Computed values

Formula & Space group & System & observed & Functional & Remark & Volume per atom [Å³ per atom] \\
\hline
ORb2 & I4_1/amd, #141 & - & ORb2 (Fm-3m): volume 25.52 Å³/atom (diffraction) & SevenNet-l3i5 (machine-learned potential) & - & 29.4 \\
GaGe3Rh4 & R3, #146 & - & - & SevenNet-l3i5 (machine-learned potential) & - & 14.7 \\
CuDy2Ga & P4/mmm, #123 & [001] axis strained uniaxially by -1.5% & - & DFT-HSE06 & not the ground state & 22.0 \\
Cu2Ta & Fd-3m, #227 & -0.8% isotropic strain within the (110) plane & - & ADP (force field) & - & 14.3 \\
Ta2CoAl3 & P63/mmc & - & - & MACE-MPA-0 (machine-learned potential) & - & 14.7 \\
C4H20B4Cl2N2O6 & P-1, #2 & pressure: 1 GPa & - & HSE06+D3 & - & 8.8 \\
NbVRu3Si2 & R3m & +2% biaxial strain in the (0001) plane & - & DFT-r2SCAN & - & 14.9 \\
BaCuOS & Pmmm, #47 & [001] axis strained uniaxially by -0.75% & - & HSE03+SOC & - & 20.2 \\
Cu2MgN4W & I-42m, #121 & - & - & DFT-r2SCAN & - & 12.0 \\
CrGeMnV & F-43m, #216 & [110] axis strained uniaxially by -1.2% & - & PET-OMat-S (machine-learned potential) & - & 12.4 \\
C5H4N2O3S2 & P-1, #2 & pressure: 2 GPa & C5H4N2O3S2 (P-1) at ambient pressure: volume 11.38 Å³/atom (293 K, diffraction) & r²SCAN+rVV10 & - & 9.8 \\
As3Ca2Pd4Sb & P-4m2, #115 & - & - & DFT-PBEsol & - & 19.4 \\
LaPb2PtSi & I4mm, #107 & - & - & DFT-PBEsol & - & 24.1 \\
C2Y & C2/c, #15 & - & C2Y (I4/mmm): volume 13.95 Å³/atom (diffraction) & DFT-HSE06 & - & 14.0 \\
Mo3N4Ti & P2/m, #10 & +1.5% isotropic strain within the (001) plane & - & PET-MAD-S 1.6 (machine-learned potential) & - & 10.1 \\
PdY3Zn2 & P4/mmm, #123 & [001] axis strained uniaxially by -2.4% & - & DFT-PBEsol & - & 21.2 \\
Pb5Se4Te & P-3m1, #164 & - & - & DFT-PBEsol & - & 36.3 \\
Mg6RhPt5 & Cmmm & - & - & BEEF-vdW & - & 16.0 \\
F8InNa5 & I-4, #82 & - & - & PBEsol+D3(BJ) & - & 11.4 \\
Sn3SeTe2 & P-3m1 & - & - & LAK & - & 32.9 \\
AlMo12Ti & P2/m, #10 & - & - & DFT-r2SCAN & - & 15.6 \\
Si6TaV2 & C222, #21 & - & - & MACE-MPA-0 (machine-learned potential) & - & 13.3 \\
Cu3V & Pmmn, #59 & - & - & SOGGA11 & - & 13.2 \\
C30H16N9 & P-1, #2 & pressure: 1 GPa & C30H16N9 (P-1) at ambient pressure: volume 11.43 Å³/atom (100 K, diffraction) & r²SCAN+D3(BJ) & - & 10.4 \\